Simulation summary

Calculations on triclinic CaCoV₃O₁₀ [P1̄] with r2SCAN yield a maximum local spin moment of 2.900 Bohr magnetons.
With PBEsol, we obtain for AgInV2O6 [P4/mmm] (at 16 GPa) (remark: doubtful) a maximum local spin moment of 0.083 Bohr magnetons.
Calculations on monoclinic Li₂CoCrF₇ [C2/m] with r2SCAN yield a maximum local spin moment of 2.900 Bohr magnetons.
Calculations on trigonal BeMn₂S₂Se [P3m1] with r2SCAN (remark: not the ground state) yield a maximum local spin moment of 4.434 Bohr magnetons.
With r2SCAN, we obtain for orthorhombic TiMnO₄ [Pmn2₁] (remark: not the ground state) a maximum local spin moment of 2.531 Bohr magnetons.
With PBEsol, we obtain for cubic caesium hexachlororuthenate(IV) (Cs₂RuCl₆) [Fm3̄m] a maximum local spin moment of 1.373 Bohr magnetons.
Calculations on orthorhombic CsPtNiF₅ [Imma] with PBE+U yield a maximum local spin moment of 1.830 Bohr magnetons.
With PBE+U, we obtain for monoclinic RbLi₇Mn₂O₆ [C2/m] a maximum local spin moment of 4.450 Bohr magnetons.
Calculations on cubic manganese(II) chromite (MnCr₂O₄) [F4̄3m] ((001)-plane biaxial strain: +2%) with PBEsol yield a maximum local spin moment of 3.830 Bohr magnetons, a ΔE vs. the undeformed cell of 5.691 meV atom⁻¹ and a direction-averaged in-plane stress σip (positive for tension) of 4.343 GPa.
Calculations on tetragonal Li₂CoNiO₄ [I4̄m2] with PBE (remark: doubtful) yield a maximum local spin moment of 0.604 Bohr magnetons.
With optB86b-vdW, we obtain for BaMnSb2 [I4/mmm] (-0.75% uniaxial strain along [001]) a maximum local spin moment of 3.561 Bohr magnetons. Measurements on BaMnSb2 (I4/mmm) find an ordered moment of 3.95 μB (for Mn, at 4 K, by neutron diffraction, on a single crystal).
With PBE, we obtain for tetragonal Mn₃NiF₈ [P4̄2m] a maximum local spin moment of 4.531 Bohr magnetons, a density of states N(E) averaged over approximately EF ± 0.4 eV of 0.691 states/eV per atom and a spin polarisation in the vicinity of the Fermi level of 1.15 %.
With HSE06, we obtain for monoclinic MgCoO₂ [Cm] (remark: not the ground state) a maximum local spin moment of 2.520 Bohr magnetons.
Calculations on cubic Gd₆Fe₇Pt₁₆ [Fm3̄m] with PBE+U yield a maximum local spin moment of 6.970 Bohr magnetons.
Calculations on monoclinic RbNi₂F₆ [C2/c] with r2SCAN yield a maximum local spin moment of 2.100 Bohr magnetons.
Calculations on orthorhombic Sr₂CrFeO₅ [Fmm2] with PBE+U yield a maximum local spin moment of 4.190 Bohr magnetons.